Hg2TeSe [P-4m2] by PBEsol → bulk modulus 46 GPa
fcc calcium by PBE → bulk modulus 17 GPa [measured: bulk modulus = 17.2 GPa]
CdHgS2 [R3m] by PET-OMAD-S (machine-learned potential) → bulk modulus 59 GPa
tetragonal C2 N1 Nb1 Ti2 [I4mm] by PET-OMat-S (machine-learned potential) → bulk modulus 266 GPa
beta-brass (CuZn) by SevenNet-0 (machine-learned potential) → bulk modulus 116 GPa [measured: bulk modulus = 116.2 GPa (298 K, adiabatic)]
orthorhombic BaAl4 intermetallic [Fmmm] by PBEsol → bulk modulus 55 GPa
Rb2PbCl6 [Fm-3m] by PBEsol → bulk modulus 13 GPa
hexagonal ordered Mg0.5Zn0.5O [P-6m2], -2% biaxial strain parallel to (0001) by PBEsol → bulk modulus 155 GPa
rock-salt BaTe [Fm-3m] by PBEsol → bulk modulus 32 GPa [measured: bulk modulus = 34.1 GPa (298 K, isothermal)]
KAsS2 [R-3m] by PBE → bulk modulus 45 GPa
rocksalt potassium bromide [Fm-3m] by PBEsol → bulk modulus 16 GPa [measured: bulk modulus = 15 GPa (adiabatic)]
rocksalt potassium hydride by LDA → bulk modulus 18 GPa [measured: bulk modulus = 15.6 GPa (powder, high-pressure X-ray diffraction)]
trigonal MgCdZnTe3 (magnesium cadmium zinc telluride) [P3m1] by PET-OMAD-S (machine-learned potential) → bulk modulus 40 GPa
tetragonal ordered W0.5Mo0.5 [P4/nmm] by PET-OMAD-S (machine-learned potential) → bulk modulus 278 GPa
zincblende boron phosphide [F-43m] by PET-OMAD-S (machine-learned potential) → bulk modulus 160 GPa [measured: bulk modulus = 172 GPa]
rhombohedral LiAg intermetallic [R-3m] by PBEsol → bulk modulus 50 GPa